crystal & symmetry & case & experiment & method & remark & result \\
\hline
LaAgGa2 & R-3m & - & - & LAK & - & D(E) averaged from about 0.2 eV below to about 0.2 eV above EF 0.396 states/eV per atom; avg. Fermi velocity vF 6.238 10⁵ m/s \\
Hf2TiNi & P4mm & - & - & MACE-MPA-0 (machine-learned potential) & - & formation energy per atom -0.2 eV per atom \\
HfZr2PbO8 & I-42m & - & - & DFT-r2SCAN & - & static dielectric constant 73 \\
MgHfPtZn & F-43m & at 5 GPa & - & DFT-HSE06 & - & theoretical band-gap energy 0.0 eV \\
W2Au3Zn & P4/mmm & - & - & DFT-HSE06 & - & D(E) averaged from about 0.2 eV below to about 0.2 eV above EF 0.500 states/eV per atom \\
Cu4ZrS4 & I-42m & - & - & r²SCAN+D3(BJ) & - & harmonic mean of the directional hole effective masses 2.461 m_e \\
Rb4AuBr3 & Cmmm & - & - & DFT-r2SCAN & doubtful & average electron effective mass 0.85 m_e \\
NbMnRuIr & F-43m & (111) in-plane biaxial strain of +0.5% & - & DFT-PBEsol & - & net magnetic moment μ 1.2 Bohr magnetons per atom \\
diamond (C) & - & (110) in-plane biaxial strain of +1.2% & unstrained C (diamond, Fd-3m): smallest direct gap = 7.4 eV (298 K) & MS0 & - & theoretical direct band gap 6.518 eV \\
LaPdNi4 & Cmmm & - & - & MACE-MPA-0 (machine-learned potential) & - & lowest Γ-point phonon frequency excluding acoustic modes (imaginary reported as negative) 72.63 cm-1 \\
PdAg & Pm-3m & - & - & DFT-HSE06 & doubtful: it includes the strain energy of another functional's geometry & formation energy per atom -0.1 eV per atom \\
ordered Si0.5Ge0.125Sn0.375 & Cm & under uniaxial strain of -2% in the [100] direction & - & PBEsol+SOC & - & D(E) averaged from about 0.2 eV below to about 0.2 eV above EF 0.046 states/eV per atom \\
MgInZr8Ag2 & I4/mmm & on the lattice of MgInZr8Cu2 & - & DFT-r2SCAN & without LO-TO splitting & top zone-centre optical mode 280 cm-1 \\
ordered Fe2Sb0.5As0.5 & Imma & - & - & r²SCAN+rVV10 & - & net magnetic moment μ 1.8 Bohr magnetons per atom \\
Cu2Al & Fm-3m & - & - & DFT-PBEsol & without LO-TO splitting & top zone-centre optical mode 330 cm-1 \\
Cs2LiCdF6 & I4/mmm & - & - & DFT-r2SCAN & - & K0 41 GPa \\
BaTeSeS & Pmm2 & - & - & DFT-r2SCAN & - & D(E) averaged from about 0.4 eV below to about 0.4 eV above EF 0.167 states/eV per atom; highest zone-center phonon frequency of the computed cell 222.0 cm-1 \\
PtNi5 & P-6m2 & (0001) in-plane biaxial strain of -1.5% & - & MEAM (force field) & without LO-TO splitting & top zone-centre optical mode 294 cm-1 \\
Li2MgCdAs2 & P-4m2 & - & - & DFT-HSE06 & - & highest zone-center phonon frequency of the computed cell 369.4 cm-1 \\
Ga6P2AsSb3 & P3m1 & - & - & DFT-PBEsol & - & lowest Γ-point phonon frequency excluding acoustic modes (imaginary reported as negative) 32.38 cm-1; average lattice thermal conductivity at room temperature 14.18 W/m·K; lattice thermal conductivity perpendicular to the c axis at room temperature 16.74 W/m·K; κl,avg (300 K, no isotope scattering) 14.40 W/m·K \\
Ti3V3C2N4 & P3m1 & - & - & DFT-PBEsol & - & elastic constant C33 563.3 GPa; elastic constant C44 219.0 GPa; VRH Poisson's ratio 0.231; polycrystalline P-wave velocity 10.03 km/s; speed of sound (shear waves, polycrystal) 5.936 km/s; Debye temperature from elastic constants 941.1 K \\
CsPbGaCl6 & P312 & with the lattice vectors of CsPbInCl6 & - & DD-r²SCANH & - & theoretical band-gap energy 6.5 eV \\
TiSiC2 & R3m & (0001) in-plane biaxial strain of +2% & - & DFT-r2SCAN & - & E_strain 11.76 meV per atom; ⟨σ∥⟩ (tension positive) 7.785 GPa \\
Hf3ZrCN3 & Pm-3m & - & - & DFT-r2SCAN & - & lattice parameter a 4.561 Å; D_calc 11.91 g/cc; mean NN distance 2.280 Å \\
BaCaAu2P2 & P-3m1 & - & - & DFT-HSE06 & - & formation energy per atom -1.0 eV per atom \\
Mg2AuAs & Fm-3m & - & - & MACE-MPA-0 (machine-learned potential) & - & isotropic shear modulus μ (Hill approximation) 9.04 GPa; VRH Young's modulus 25.97 GPa; elastic constant C11 84.04 GPa; elastic constant C12 60.20 GPa; elastic constant C44 7.50 GPa; VRH Poisson's ratio 0.436 \\
ordered ScAl0.25Ga0.75 & Cm & 10 GPa & - & DFT-PBEsol & - & lowest Γ-point phonon frequency excluding acoustic modes (imaginary reported as negative) -32.45 cm-1 \\
Cs2KRbPt2C4 & Cm & (010) in-plane biaxial strain of -3% & - & DFT-HSE06 & - & atomic volume 27 Å3/atom \\
In2Ga2S3Se & P3m1 & at 3 GPa & - & HSE06+D3 & without LO-TO splitting & top zone-centre optical mode 351 cm-1 \\
MnTe & Cmc21 & +2.4% uniaxial strain along [100] & unstrained MnTe (P63/mmc): band gap = 1.27 eV & PBEsol+SOC & - & theoretical band-gap energy 1.1 eV \\
ordered Ge0.625Si0.375 & Cm & (010) biaxial strain, ε∥ = +2%, ε⊥ = 0 & - & DFT-HSE06 & - & theoretical band-gap energy 0.9 eV \\
CdHg3Se2STe & Cm & - & - & DFT-r2SCAN & without LO-TO splitting & top zone-centre optical mode 244 cm-1 \\